RbCaFe4As4 (P4/mmm): calculated and measured properties

Band gap
- lab: 0 eV (a metal, no gap)
- calculated, r²SCAN: 0.00 eV